{"compound": "MgCd3S4", "space_group": "Pmn21", "method": "r2SCAN+rVV10", "mean atomic volume [Å^3/atom]": 24.4}
{"compound": "ScTiNi2Sn2", "space_group": "P-4m2", "method": "r2SCAN", "mean atomic volume [Å^3/atom]": 18.2}
{"compound": "Ca3YZn4", "space_group": "Amm2", "method": "r2SCAN", "mean atomic volume [Å^3/atom]": 25.2}
{"compound": "CaCdSn", "space_group": "P-62m", "method": "r2SCAN", "mean atomic volume [Å^3/atom]": 26.4}
{"compound": "Zr5Ge2Bi2", "space_group": "Cmce", "method": "r2SCAN+rVV10", "mean atomic volume [Å^3/atom]": 21.9}
{"compound": "monazite-type SrSeO4", "method": "r2SCAN", "mean atomic volume [Å^3/atom]": 14.6, "measured": "volume = 14.52 Å³/atom (diffraction)"}
{"compound": "Cu3SbSe3", "space_group": "P212121", "method": "r2SCAN+rVV10", "mean atomic volume [Å^3/atom]": 20.9, "measured": "Cu3SbSe3 (Pnma): volume = 20.70 Å³/atom (diffraction)"}
{"compound": "Sr5Cr5O14", "space_group": "Cm", "method": "r2SCAN", "mean atomic volume [Å^3/atom]": 12.5}